We ran r²SCAN on orthorhombic LiKSeO4 in Imm2 (ordered F-43m structure) and found that its volume is 18.4 Å³ per atom.
When rhombohedral Al4HgSb4Te in R3m is calculated with PET-OMAD-S (machine-learned potential), the volume is 30.1 Å³ per atom.
When orthorhombic Zn2MgCaSe4 in Amm2 is calculated with r²SCAN, the volume is 27.8 Å³ per atom.
When orthorhombic Fe3Ni4Co in Cmm2 is calculated with PET-OMat-S (machine-learned potential), the volume is 11.1 Å³ per atom.
When A15 SnV3 in Pm-3n (ε_[111] = -2.4%, uniaxial) is calculated with PET-MAD-S 1.6 (machine-learned potential), the volume is 14.9 Å³ per atom. As measured, unstrained SnV3 (Pm-3n) has a volume of 14.99 Å³/atom (diffraction).
We ran HSE06 on triclinic Li2HSbS4 in P1 and found that its volume is 21.7 Å³ per atom.
When monoclinic NiMnSrGe2 in C2 is calculated with r2SCAN+rVV10, the volume is 18.8 Å³ per atom.
When monoclinic SnSr2H8 in C2/m (ε_biax = +1% in the (001) plane) is calculated with r²SCAN, the volume is 14.9 Å³ per atom.